compound  space group  case  theory  remark  result  experimental value
orthorhombic Hf1 O8 Zr3  Amm2, #38  -3% biaxial strain in the (001) plane, other dimensions held  PBE  -  E_strain 39.97 meV/atom; mean in-plane normal stress in the tension-positive convention -19.48 GPa  -
SnWS5  I4mm  -  r2SCAN  -  density of electronic states g(E) within roughly 0.2 eV on either side of the Fermi level 0.386 states/eV per atom  -
NaInS2  R-3m  -  GW (G0W0 from PBE)  -  theoretical E_gap 2.9 eV  band gap 2.3 eV
tetragonal Co1 F6 K2 Ni1  P4/mmm, #123  -  r2SCAN  doubtful: it includes the strain energy of another functional's geometry  ΔH_f -2.4 eV atom⁻¹  -
orthorhombic Co1 O4 V1  Cmmm, #65  -  vdW-DF-C09  -  cell volume per atom 9 Å3/atom  -
3C-SiC  F-43m  -  PBEsol  -  cell volume per atom 10 Å3/atom  volume 10.35 Å³/atom (diffraction)
R8 elemental silicon  -  +0.5% uniaxial strain along [0001]  PBE  without LO-TO splitting  maximum zone-center phonon frequency (no LO-TO splitting) 469 cm⁻¹  unstrained Si (Fd-3m): highest zone-centre phonon 520 cm⁻¹ (Raman scattering)
WMoTe4  P-6m2  -  LDA  doubtful  directionally averaged hole effective mass (harmonic mean) 1.454 mₑ  -
cubic cesium thallium trichloride  Fm-3m, #225  -  PBEsol  -  cell volume per atom 34 Å3/atom  -
tetragonal Nb1 O6 Sr2 Zr1  P4/mmm, #123  -  PBE  -  cell volume per atom 14 Å3/atom  -
orthorhombic O8 Si2 Sn1 Ti1  Cmmm, #65  -  r2SCAN  -  bulk modulus B_0 264 GPa  -
tetragonal Hg1 I4 Na2  I-4, #82  -  MS2  -  directionally averaged hole effective mass (harmonic mean) 1.042 mₑ  -
tetragonal Hf1 O9 Sr3 Ti2  P4/mmm, #123  -  PBE  -  ΔH_f -3.2 eV atom⁻¹  -
tetragonal iron monotelluride  P4/nmm, #129  -  rSCAN  -  net spin moment 1.2 Bohr magnetons per atom  -
Sn3GeO8  C2/m  -  HSE06@PBE  -  theoretical E_gap 2.3 eV  -
rhombohedral Mg1 O5 Zn4  R3m, #160  -1% biaxial strain in the (10-10) plane  rigid-ion Morse (force field)  -  cell volume per atom 12 Å3/atom  -